hybrid DFT (HSE06) gives Mn2CoGa (space group F-43m) (+2.4% biaxial strain in the (001) plane) a volume of 14.4 Å³ per atom.
DFT-PBEsol predicts that Ta$_2$SiC (space group P6$_3$/mmc) has a volume of 13.5 Å³ per atom.
HSE06+D3(BJ) predicts that NbSn$_3$S$_8$ (space group P$\bar{3}$m1) (at a pressure of 2 GPa) has a volume of 20.3 Å³ per atom.
hybrid DFT (HSE06) gives TaPt$_5$ (space group Cmmm) a volume of 15.4 Å³ per atom.
hybrid DFT (HSE06) predicts that Zr$_2$TaSe$_4$Te$_2$ (space group C2/m) has a volume of 28.8 Å³ per atom.
hybrid DFT (HSE06) gives ordered Sr$_{0.5}$Ca$_{0.5}$NiAgSi$_2$ (space group C222) a volume of 17.7 Å³ per atom.
r2SCAN+D3(BJ)-ATM gives LiVO3 (space group Cm) a volume of 15.0 Å³ per atom.
DFT-PBEsol gives chalcopyrite zinc tin nitride a volume of 13.4 Å³ per atom.
DFT-PBEsol predicts that Na$_2$PbGeCl$_6$ (space group R3) has a volume of 26.8 Å³ per atom.
AM05 predicts that bismuth oxyselenide (space group I4/mmm) (uniaxial strain ∥ [100]: +0.5%) has a volume of 18.3 Å³ per atom. In the lab, unstrained Bi2O2Se (I4/mmm) shows a volume of 18.49 Å³/atom (diffraction).
HSE06+D3(BJ) predicts that Hf$_3$Se$_2$Te$_4$ (space group P$\bar{3}$m1) has a volume of 26.6 Å³ per atom.
DFT (r2SCAN) predicts that cesium hexafluoroosmate(V) (space group R$\bar{3}$m) has a volume of 18.6 Å³ per atom.